When a wurtzite GaAs(10-10) slab (No. 186) (6.9 Å thick layer) is calculated with DFT (LDA), the computed E_gap is 1.05 eV. Experiment gives bulk GaAs (phase not stated) a band gap of 1.4 eV (direct, absorption edge). When TaNbN (No. 1) is calculated with SCAN, the computed E_gap is 0.00 eV. When an atomically thin sheet of HfZrSe4 (No. 11) (number of layers: 2) is calculated with GLLB-SC, the computed E_gap is 1.00 eV. We ran HSE06@PBE on an atomically thin sheet of Bi4Sb2TeS8 and found that its computed E_gap is 1.21 eV. We ran DFT (PBEsol) on an atomically thin sheet of YBi3O4Cl4 and found that its computed E_gap is 2.89 eV. When an atomically thin sheet of HfTe5 (No. 63) (number of layers: 2) is calculated with hybrid DFT (HSE06) (remark: doubtful: the step to a band edge, which was taken from another method's bands, may not hold here), the computed E_gap is 0.00 eV. Experimentally, bulk HfTe5 (Cmcm) has a band gap of 0.01 eV (single crystal, 4.2 K, magneto-infrared Landau level spectroscopy). We ran DFT (PBE) on the (10-10) surface of w-BN (P63mc) (6.6 Å film) and found that its computed E_gap is 4.58 eV. In experiments on bulk BN (hexagonal, P63/mmc), the band gap is 5.8 eV (298 K). When MgZn (Pmma) is calculated with DFT (PBE), the computed E_gap is 0.00 eV. Experimentally, it has a band gap of 0 eV (oP4 (AuCd type), a metal, no gap). When an α-ScHO2(010) slab (No. 62) (4.9 Å thick layer) is calculated with DFT (LDA), the computed E_gap is 3.35 eV. We ran hybrid DFT (HSE06) on an atomically thin sheet of rhombohedral Sb2Se3 (number of layers: 2) (remark: doubtful: the step to a band edge, which was taken from another method's bands, may not hold here) and found that its computed E_gap is 0.51 eV. As measured, bulk Sb2Se3 (Pnma) has a band gap of 1.15 eV. When AgBiTeCl2 (No. 63) is calculated with revPBE+D3(BJ), the computed E_gap is 1.74 eV. We ran DFT (PBE) on Al5P2As3 (No. 160) and found that its computed E_gap is 1.36 eV. When the (11-20) surface of GeSi3 (P3m1) (3.9 Å film, hydrogen-capped) is calculated with HSE06@PBE, the computed E_gap is 3.67 eV. When WTeSe (No. 12) is calculated with rev-vdW-DF2, the computed E_gap is 0.90 eV. We ran hybrid DFT (HSE06) on a TiSiC2(11-20) slab (No. 156) (8.0 Å thick layer) and found that its computed E_gap is 1.44 eV. We ran PBEsol+D3 on ordered chalcopyrite ZnSnP2 and found that its computed E_gap is 0.81 eV. In the lab, it shows a band gap of 1.66 eV (chalcopyrite, at Γ). We ran PBE+D4 on AlIn2Ga3Sb6 (No. 157) and found that its computed E_gap is 0.00 eV. We ran DFT (PBE) on a (010) slab of CoFe (slab thickness ca. 8 Å, Miller indices {110} in the underlying cubic lattice, Ru substitution at the outermost Fe positions) and found that its computed E_gap is 0.00 eV. We ran DFT (r2SCAN) on the (110) surface of CdSiBi2 (I-42d) (4.6 Å film) and found that its computed E_gap is 0.54 eV. We ran DFT (r2SCAN) on a hcp Re(11-20) slab (8.3 Å thick layer) and found that its computed E_gap is 0.00 eV. In the lab, bulk Re (P63/mmc) shows a band gap of 0 eV (a metal, no gap). We ran DFT (PBEsol) on the (100) surface of GaAl2As3 (Imm2) (8.0 Å film) and found that its computed E_gap is 1.02 eV. When a GeSi4(100) slab (No. 12) (slab thickness 16.9 Å, H-passivated) is calculated with DFT (PBE), the computed E_gap is 0.90 eV. Experimentally, Si0.8Ge0.2 (alloy, amorphous) has an optical gap of 1.62 eV (film, hydrogenated (a-Si1-xGex:H), glow discharge). When an atomically thin sheet of alpha-SnO (No. 129) (layer count 1) is calculated with DFT (LDA), the computed E_gap is 2.93 eV. In experiments on SnO (P4/nmm), the optical gap is 4.2 eV (nanostructure, 1 layer, electron energy-loss onset). We ran AM05 on Co4GeSi3 (No. 38) and found that its computed E_gap is 0.00 eV. When Hg4STe3 (Fmm2) is calculated with DFT (PBEsol), the computed E_gap is 0.00 eV. We ran HSE06@PBE on a sheet of BiSbS3 (R3m) (3 layers) and found that its computed E_gap is 0.96 eV. We ran DFT (r2SCAN) on MoGeSi (C2/m) and found that its computed E_gap is 0.00 eV. When Ba2ZrSnO6 (No. 123) is calculated with hybrid DFT (HSE06), the computed E_gap is 3.49 eV. Experimentally, BaZr0.5Sn0.5O3 (alloy, Pm-3m) has a band gap of 4.2 eV (UV-vis diffuse reflectance at room temperature). When the (110) surface of GaAlN2 (P4/mmm) (10.3 Å film) is calculated with PBE0@PBE, the computed E_gap is 2.58 eV. When an atomically thin sheet of α-As2Se3 (number of layers: 2) is calculated with PBE0@PBE, the computed E_gap is 3.02 eV. In the lab, bulk As2Se3 (monoclinic, P21/c) shows an optical gap of 2.0 eV (single crystal, 10 K, direct-transition fit to absorption edge). We ran optB88-vdW on NaP2BiSe6 (P21) and found that its computed E_gap is 1.74 eV. We ran revPBE on the (110) surface of Mn2ZnAl (P4/mmm) (5.8 Å film) and found that its computed E_gap is 0.00 eV.